PET-OMat-S (machine-learned potential) gives AuIn$_{2}$ (space group P$\bar{3}$m1, No. 164) (remark: doubtful: it relaxed to a cell whose proportions differ from the given one's by over 8%) a G$_{VRH}$ of 6.93 GPa, a polycrystalline Young's modulus (Hill) of 19.62 GPa, an elastic stiffness c11 of 43.66 GPa, an elastic stiffness c12 of 34.43 GPa, an elastic stiffness c13 of 28.34 GPa and an elastic stiffness c33 of 96.48 GPa.

DFT-LDA gives gamma-Si3N4 (space group Fd-3m) a calculated bandgap energy of 3.2 eV. As measured, it has a band gap of 4.8 eV (cubic spinel, powder, soft X-ray absorption and emission spectroscopy).

DFT-LDA gives ZnSiN$_{2}$ (space group P$\bar{6}$m2, No. 187) (under 8 GPa pressure) a calculated bandgap energy of 0.0 eV.

PBE+D3 gives C (space group P43212) a volume of 6 Å³ per atom. Measurements on C (Fd-3m) find a volume of 5.67 Å³/atom (313 K, diffraction).

GGA-PBE gives CuGaO$_{2}$ (space group R3m, No. 160) a DOS near E$_{F}$ (about ±0.2 eV) of 0.383 states/eV per atom and a mean magnitude of the group velocity on the Fermi surface of 1.697 10⁵ m/s.

PET-OMAD-S (machine-learned potential) predicts that ordered Zr$_{0.5}$Ti$_{0.5}$N (space group P4/mmm, No. 123) (under 3 GPa pressure) has a lowest optical phonon frequency at Γ (imaginary shown as negative) of 229.5 cm^-1.

GGA-PBE predicts that SnSi$_{5}$C$_{6}$ (space group P3m1, No. 156) (+2.4% (0001) biaxial strain) has a directionally averaged hole effective mass (harmonic mean) of 0.635 mₑ, an E$_{strain}$ of 19.06 meV per atom and a mean in-plane stress (negative in compression) of 10.75 GPa.

revTPSS gives CoNi (space group R$\bar{3}$m, No. 166) a net spin moment of 1.1 μB per atom. In the lab, Co0.5Ni0.5 (alloy, Fm-3m) shows a saturation moment per atom of 1.14 μB.

revPBE gives V$_{3}$CrO$_{8}$ (space group Cmmm, No. 65) (+1.5% (001) biaxial strain) a DOS near E$_{F}$ (about ±0.4 eV) of 0.408 states/eV per atom, a spin polarization ratio near the Fermi energy of 80.45 % and a max. atomic spin moment m$_{s}$ of 2.429 μB.

WC predicts that W (space group Im$\bar{3}$m, No. 229) has a DOS near E$_{F}$ (about ±0.2 eV) of 0.452 states/eV per atom, a mean magnitude of the group velocity on the Fermi surface of 8.191 10⁵ m/s, a G$_{VRH}$ of 154.0 GPa, a polycrystalline Young's modulus (Hill) of 398.5 GPa, an elastic stiffness c11 of 538.8 GPa and an elastic stiffness c12 of 213.7 GPa. In the lab, it shows a shear modulus of 150 GPa (soft), a Young's modulus of 406 GPa (bcc, 298 K), a C11 of 501 GPa (cubic, single crystal, 293 K) and a C12 of 198 GPa (bcc, single crystal, 298 K).

GGA-PBEsol predicts that In$_{2}$BiSe$_{4}$ (space group P4/nnc, No. 126) has a formation energy of -0.4 eV per atom.

PET-OMat-S (machine-learned potential) predicts that AgScV$_{2}$O$_{6}$ (space group P4/mmm, No. 123) has a volume of 11 Å³ per atom.

GGA-PBEsol predicts that CdZn$_{3}$S$_{2}$Se$_{2}$ (space group R3m, No. 160) ((11$\bar{2}$0) in-plane biaxial strain of +2.4%, no out-of-plane cell relaxation) (remark: doubtful) has an average ε$_{∞}$ of 7.007 and a long-wavelength refractive index n$_{∞}$ averaged over polarisation directions of 2.647.

GGA-PBE predicts that GaTa (space group Cmmm) has a volume of 17 Å³ per atom.

PBE+D3(BJ) predicts that ordered Mg$_{0.5}$Zn$_{0.5}$O (space group P3m1, No. 156) (ordered, space group P3m1, 33% unlike pairs) (remark: doubtful: it includes the strain energy of another functional's geometry) has a total energy with respect to the P3m1 configuration with 17% unlike-atom pairs of -1.841 meV per atom.

PET-MAD-S 1.6+D3(BJ) (machine-learned potential) gives AlP (space group R$\bar{3}$m, No. 166) a G$_{VRH}$ of 39.37 GPa, a polycrystalline Young's modulus (Hill) of 102.0 GPa, an elastic stiffness c11 of 140.1 GPa, an elastic stiffness c12 of 51.02 GPa, an elastic stiffness c13 of 44.60 GPa and an elastic stiffness c33 of 190.1 GPa.

r²SCAN predicts that Cd3GaC (space group Pm-3m) has a formation energy of 0.8 eV per atom.

GGA-PBE predicts that Co$_{2}$Cu (space group I4/mcm, No. 140) (remark: doubtful: it includes the strain energy of another functional's geometry) has a formation energy of 0.4 eV per atom.

PET-OMat-S (machine-learned potential) gives Ti$_{6}$GaSn (space group P$\bar{6}$m2, No. 187) a volume of 17 Å³ per atom.

r²SCAN predicts that ferroelectric LiTaO$_{3}$ (space group R3c, No. 161) (-1.2% (11$\bar{2}$0) biaxial strain) has a calculated E$_{g}$^dir of 4.395 eV. Measurements on unstrained LiTaO3 (R3c) find a smallest direct gap of 4.9 eV (298 K).

GGA-PBEsol gives SrHfZn$_{2}$ (space group P4/mmm, No. 123) (under uniaxial strain of +2% in the [001] direction, other dimensions fixed) a DOS near E$_{F}$ (about ±0.2 eV) of 0.597 states/eV per atom, an E$_{strain}$ of 2.280 meV per atom and a stress along the uniaxial loading direction (positive for tension) of 1.932 GPa.

GGA-PBEsol predicts that AgBiO3 (space group R-3) (-2.4% biaxial strain in the (0001) plane) has an ε$_{⊥}$ (normal to the (0001) plane) of 4.134 %.

GGA-PBE predicts that NbTaSi2 (space group Pmm2) (at 2.5 GPa) has a volume of 16 Å³ per atom.

GGA-PBE gives CdHgCo4O8 (space group F-43m) a directionally averaged hole effective mass (harmonic mean) of 5.774 mₑ.

GGA-PBE gives Pt2GeSi (space group Pm) (on the lattice of Ni2GeSi) a DOS near E$_{F}$ (about ±0.4 eV) of 0.129 states/eV per atom.

GGA-PBE predicts that In2PAs (space group P-4m2) has a volume of 28 Å³ per atom.

GGA-PBEsol predicts that LiVOS (space group P3m1, No. 156) has a volume of 11 Å³ per atom.

GGA-PBE predicts that GaAl$_{6}$Sb$_{7}$ (space group R3m, No. 160) has a directionally averaged hole effective mass (harmonic mean) of 0.133 mₑ.

SevenNet-l3i5 (machine-learned potential) gives TiSi$_{3}$O$_{8}$ (space group P3, No. 143) a volume of 18 Å³ per atom.

PET-OMat-S (machine-learned potential) predicts that HfRuN$_{2}$ (space group P$\bar{3}$m1, No. 164) has a formation energy of -0.5 eV per atom.

r²SCAN predicts that LiI (space group Fm$\bar{3}$m, No. 225) has a G$_{VRH}$ of 13.92 GPa, a polycrystalline Young's modulus (Hill) of 34.17 GPa, an elastic stiffness c11 of 35.36 GPa, an elastic stiffness c12 of 13.63 GPa and an elastic stiffness c44 of 16.43 GPa. Experimentally, it has a shear modulus of 10.89 GPa (rock salt, single crystal, 295 K, Hill average of single-crystal constants, ultrasonic pulse), a Young's modulus of 27.45 GPa (NaCl structure, polycrystal, 298 K, Voigt-Reuss-Hill average of single-crystal constants, from single-crystal elastic constants), a C11 of 29.07 GPa (NaCl type, single crystal, 295 K), a C12 of 14 GPa (single crystal, 298 K) and a C44 of 13.5 GPa (single crystal, 298 K).

WC predicts that löllingite-type RuAs$_{2}$ (+3% (001) biaxial strain) has a CBM effective mass of 0.70 mₑ.